MgSc2S4 (magnesium scandium sulfide) [R-3m] by r2SCAN+rVV10 → theoretical Eg 2.02 eV [experiment: MgSc2S4 (Fd-3m): band gap 3.0 eV (powder, 300 K, optical)]
SnPt2S3Se3 [P3m1], biaxially strained by -2.4% in the (0001) plane by rVV10 → electron effective mass m* 0.49 m₀
UFe3B2 [P6/mmm], biaxially strained by +4.5% in the (0001) plane by PBEsol+SOC → theoretical Eg 0.00 eV
BaNiTe2O8 [R-3], all spins aligned parallel by DFT (PBEsol) (remark: doubtful) → c-axis length 22.14 angstrom